Computed values

S4 Sb2 Si1 [R-3m] by rev-vdW-DF2 => lowest Γ-point phonon frequency excluding acoustic modes (imaginary reported as negative) -70.88 cm⁻¹
Hf1 Pt1 S8 Zr2 [C2/m] by PBEsol => mean atomic volume 21.3 A^3/atom
2H-WS2 [P6_3/mmc], under uniaxial strain of +0.75% in the [11-20] direction by GFN1-xTB (tight binding) => calculated direct band gap 2.095 eV; vs lab value: WS2 (P63/mmc): smallest direct gap 1.97 eV (roughly, as the A exciton's energy, at an unstated temperature, by spectroscopic ellipsometry, on exfoliated multilayer flakes)
ordered PbS0.2Se0.6Te0.2 [R3m] by HSE06 => calculated bandgap 0.73 eV
ordered Ga0.25Al0.75P0.25As0.75 [Amm2], under biaxial strain of +3% in the (001) plane by PBEsol (remark: without LO-TO splitting) => highest phonon wavenumber at q = 0 (without LO–TO splitting) 390 cm⁻¹
Mg2VI6 [P-31m] by rVV10 => magnetic moment per atom 0.33 μB per atom
BaCu2 [P6/mmm], on the lattice of BaAu2 by HSEsol => DOS within ~0.2 eV of E_F 0.315 states/eV per atom, ⟨v_F⟩ 5.951 10⁵ m/s
Rh1 Ta1 [Pmma] by r2SCAN => mean atomic volume 15.7 A^3/atom
Pd2 Pt1 V1 [P4/mmm], under biaxial strain of -0.8% in the (100) plane by HISS => mean atomic volume 14.7 A^3/atom
Al1 Ir1 Nb1 Ti1 [F-43m] by PBEsol+DMFT (remark: not the ground state) => calculated bandgap 0.00 eV
Ag1 Au1 Cu2 Sn2 [I4mm], applied [110]–[001] shear of +1.8% by r2SCAN => mean nearest-neighbour (NN) spacing 2.694 angstrom, minimum first-shell distance around Ag 2.650 angstrom
Br5 Fr2 Mo1 O1 [I4mm] by HSE06 (remark: without LO-TO splitting) => highest phonon wavenumber at q = 0 (without LO–TO splitting) 1022 cm⁻¹
C3 Ta1 V5 [R3], cell parameters taken from TaNb5C3 by rSCAN => DOS within ~0.2 eV of E_F 0.784 states/eV per atom
Sc2InYN4 [Cmmm] by LDA => calculated direct band gap 0.655 eV
LaTlSe2 [P63/mmc] by optB88-vdW => hole effective mass (harmonic mean over directions) 0.369 m₀
Ge3SSeTe4 [P3m1], on the lattice of Hf3SSeTe4 by HSE06 => DOS within ~0.2 eV of E_F 0.556 states/eV per atom